Calculated properties

When Cd$_{2}$Se$_{5}$Zn$_{3}$ [I$\bar{4}$m2, No. 119] (+1.2% biaxial strain in the (001) plane) is calculated with RS-DDH, the calculated bandgap is 1.9 eV. We ran r2SCAN on Al$_{4}$CdSb$_{4}$Se [R3m, No. 160] and found that its average volume per atom is 29 Å^3/atom. When CaGaOY$_{2}$ [P4/mmm, No. 123] is calculated with PBEsol, the bulk modulus is 81 GPa. When Re2SSeTe2 [R3m] is calculated with GAM, the density of states within about 0.2 eV of the Fermi energy is 0.870 states/eV per atom. We ran PBEsol on Co4NiPt4Cu [Cm] (at 6 GPa) and found that its magnetic moment is 0.9 Bohr magnetons per atom. We ran rVV10 on C$_{4}$H$_{2}$N$_{2}$Se$_{4}$ [P2$_{1}$/c, No. 14] (at 4.5 GPa) and found that its average volume per atom is 14 Å^3/atom. When AlInTe$_{2}$ [R$\bar{3}$m, No. 166] is calculated with HSE06 (remark: doubtful: it includes the strain energy of another functional's geometry), the energy difference ΔE with respect to the I4/mcm phase is 118.0 meV atom⁻¹. When C5H8BrIN2OSe [P-1] is calculated with HSE06+D3(BJ), the average volume per atom is 13 Å^3/atom. We ran PET-OMat-S+D3(BJ) (machine-learned potential) on AsIn$_{4}$P$_{3}$ [R3m, No. 160] and found that its E$_{f}$ is -0.2 eV atom⁻¹. When CrNi$_{9}$Rh$_{2}$ [P4/mmm, No. 123] is calculated with HSE06, the average volume per atom is 12 Å^3/atom. When Cl$_{2}$NiO$_{2}$Sr$_{2}$ [I4/mmm, No. 139] (no spin) is calculated with PBEsol, the a-axis length is 3.852 Å, the length of lattice vector c is 16.02 Å, the theoretical density is 4.707 g/cm3 and the nearest-neighbor distance averaged over all atoms is 2.403 Å. Experimentally, Cl2NiO2Sr2 (I4/mmm) has a = 4.039 Å (295 K, synchrotron powder XRD). We ran SevenNet-l3i5 (machine-learned potential) on CuNi$_{3}$Pt$_{4}$ [P4/mmm, No. 123] and found that its E$_{f}$ is -0.1 eV atom⁻¹. We ran r2SCAN+D3(BJ) on AgCuS [Ima2, No. 46] and found that its median optical transition energy is 3.834 eV. When Cu2MnSbS4 [Fmm2] (spins up-up-down) is calculated with HSE06, the max. atomic spin moment m$_{s}$ is 4.277 Bohr magnetons. We ran N12 on Al$_{5}$As$_{2}$Bi$_{2}$N [R3m, No. 160] (on the lattice of Al5NAs2Sb2) and found that its density of states within about 0.2 eV of the Fermi energy is 0.222 states/eV per atom. We ran LDA on AlCuS$_{2}$ [Fdd2, No. 43] and found that its median optical transition energy is 5.854 eV. We ran r2SCAN on Ba$_{3}$Cd$_{2}$Pd$_{2}$ [Immm, No. 71] (on the lattice of Ba3Pd2Zn2) and found that its nearest-neighbor distance averaged over all atoms is 3.001 Å and its average distance from the Cd site to its 3 nearest neighbors is 2.783 Å. We ran RPA@r2SCAN on BaGe$_{3}$Ni [I4mm, No. 107] and found that its E$_{f}$ is -0.4 eV atom⁻¹. When C$_{18}$H$_{10}$Te$_{4}$ [P$\bar{1}$, No. 2] (at 4.5 GPa) is calculated with rVV10, the average volume per atom is 11 Å^3/atom. We ran MS-PBEl on Hf2N [I41/amd] and found that its E$_{f}$ is -1.2 eV atom⁻¹. When Ag$_{6}$Al$_{2}$IrNi$_{3}$ [P3m1, No. 156] is calculated with r2SCAN, the theoretical density is 9.979 g/cm3, the nearest-neighbor distance averaged over all atoms is 2.578 Å, the a-axis length is 4.318 Å, the length of lattice vector c is 11.02 Å and the first-shell ⟨d⟩ at the Ag site is 2.855 Å. We ran WC on Al$_{4}$As$_{3}$P [Amm2, No. 38] and found that its lowest ω$_{opt}$(Γ) (< 0 if imaginary) is 70.56 cm-1. When HfMgO$_{6}$Pb$_{2}$ [F$\bar{4}$3m, No. 216] is calculated with GAM (remark: doubtful), the hole effective mass (harmonic mean over directions) is 1.791 m₀. When SrO [P63/mmc] is calculated with optB88-vdW, the average volume per atom is 21 Å^3/atom. As measured, SrO (Fm-3m) has a volume of 17.19 Å³/atom (298 K, diffraction). When Al$_{3}$InP$_{3}$Sb [Pmm2, No. 25] (-1% uniaxial strain along [001]) is calculated with PBEsol (remark: doubtful), the CBM effective mass is 0.29 m₀. We ran PBEsol on BIn$_{3}$N$_{3}$P [Cm, No. 8] and found that its average volume per atom is 15 Å^3/atom. We ran rVV10 on C26H10F4S4 [P21/c] (at 1.5 GPa) (remark: doubtful: the k-points may have missed a band edge, or a crossing of bands) and found that its hole effective mass (harmonic mean over directions) is 4.076 m₀. We ran r2SCAN+D3(BJ) on HfS$_{5}$TeZr$_{2}$ [P1, No. 1] (-2% biaxial strain in the (001) plane) and found that its average volume per atom is 24 Å^3/atom. When Cs2CdSnTeSe3 [Cm] is calculated with r2SCAN, the average volume per atom is 36 Å^3/atom. When In$_{2}$Se$_{5}$ [Cc, No. 9] (-2% uniaxial strain along [100]) is calculated with HSE06+D3(BJ), the calculated bandgap is 2.0 eV. When Ni$_{2}$TiZn [P4/mmm, No. 123] is calculated with PET-OMat-S (machine-learned potential), the lowest ω$_{opt}$(Γ) (< 0 if imaginary) is 156.2 cm-1. When Be$_{2}$F$_{5}$K [C2, No. 5] (+0.5% uniaxial strain along [001]) is calculated with HSE06+BSE, the binding energy of the first direct exciton is 2.102 eV, the spectral position of the lowest-energy bright exciton is 7.375 eV and the n(589 nm) with excitonic effects is 1.377.